Crystal  Symmetry  Case  Theory  Remark  Result  experiment
AlGaInP3  Cm, #8  at the lattice parameters of InGaAlAs3  r²SCAN  -  calculated lowest direct bandgap 1.391 eV  -
CsH2PO3S  Cm  -  MACE-MPA-0 (machine-learned potential)  -  wavenumber of the lowest-lying optical phonon at the Brillouin zone centre (negative if imaginary) 62.47 1/cm  -
AlCo2Mn  Fm-3m, #225  -  HISS  -  net magnetization 1.9 μ_B/atom  saturation moment per atom 1.002 μB (polycrystal, 4.2 K, magnetisation at 70 kOe)
RhScAl2S6  R-3  -  DFT-LDA  doubtful: it includes the strain energy of another functional's geometry  mixing energy relative to RhAl3S6 and RhSc3S6 in the R-3 structure 28.12 meV atom⁻¹  -
WV  Pm-3m, #221  -  HSE  -  cell volume per atom 14 A^3/atom  -
Bi4Sr4RbK3  I4mm, #107  -  GGA-PBEsol  -  cell volume per atom 45 A^3/atom  -
kesterite SnZnAg2Te4  -  under biaxial strain of +0.75% in the (001) plane  DFT-LDA  without LO-TO splitting  top zone-centre optical mode 183 1/cm  -
Ga3In3SeS2Te3  P1, #1  -  DFT-LDA  doubtful: it relaxed to a cell whose proportions differ from the given one's by over 8%  directionally averaged hole effective mass (harmonic mean) 0.187 m0; mixing energy relative to InGaSeTe and InGaSTe in the Cm structure -0.129 meV atom⁻¹  -
Ga5P2AsSb2  R3m  -  r²SCAN  -  a-axis lattice constant 4.081 Å; cell length c 50.05 Å; mass density 5.030 g/cm^3; average distance from each atom to its closest neighbor 2.455 Å  -
CaO2  C2/c, #15  -  PET-OMAD-S (machine-learned potential)  -  cell volume per atom 12 A^3/atom  -
BaSrAu4Ag2Zn4  C2/m  at 6 GPa  HSE  -  calculated VBM–CBM gap 0.0 eV  -
Al3Ga2PAs4  R3m, #160  -  HSE  -  CBM effective mass 0.34 m0  -